Calculated properties

HfGe3 (space group Cmcm) | r2SCAN | calculated density: 8.61 g cm⁻³ | energy relative to competing phases: 40 meV atom⁻¹ | cohesive energy Ec: 4.82 eV/atom | Fermi-level density of states: 0.23 per eV per atom
monoclinic NaTcO(AsO4) (space group C2/c, No. 15) | r2SCAN | volume: 12.3 Å³/atom
cubic Fe3Sn (space group Pm-3m, No. 221) | r2SCAN | volume: 14.0 Å³/atom; vs experimental value: Fe3Sn (P63/mmc): volume 13.98 Å³/atom (diffraction)
monoclinic CsSr4YAs4 (space group C2/m, No. 12) | r2SCAN | total magnetic moment per atom: 0.00 μB/atom
tetragonal scandium arsenate (space group I41md, No. 109) | r2SCAN | ΔHf: -2.29 eV/atom
rhombohedral MoRe7Fe4 (space group R3m, No. 160) | r2SCAN | volume: 14.0 Å³/atom
Ni2PdCu (space group P4/mmm) | r2SCAN | total magnetic moment per atom: 0.40 μB/atom
rhombohedral Co3Zn4 (space group R-3m, No. 166) | r2SCAN (remark: the magnetic order is undecided) | maximum on-site magnetic moment: 1.89 μ_B | magnetisation μ0M: 0.70 T | absolute value of the spin polarization at EF: 51 % | E(lowest non-FM order) − E(FM): 3 meV per magnetic atom
orthorhombic YCr2As3 (space group Cmcm, No. 63) | r2SCAN+rVV10 | total magnetic moment per atom: 0.04 μB/atom
trigonal Al2VSi2O8 (space group P-3, No. 147), double counting: following, bands: r2scan, kelvin: 600 | r2SCAN+DMFT at 600 K, paramagnetic | maximum persistent local magnetic moment along one axis in the paramagnetic state (DMFT): 3.00 μ_B | largest DMFT instantaneous local moment m_inst along the spin quantisation axis: 3.02 μ_B
monoclinic Ca5CAs2 (space group P21/c, No. 14) | r2SCAN | calculated density: 3.00 g cm⁻³ | energy relative to competing phases: 68 meV atom⁻¹
tetragonal HgCdGeSiP4 (space group I-4, No. 82) | r2SCAN+rVV10 | volume: 21.6 Å³/atom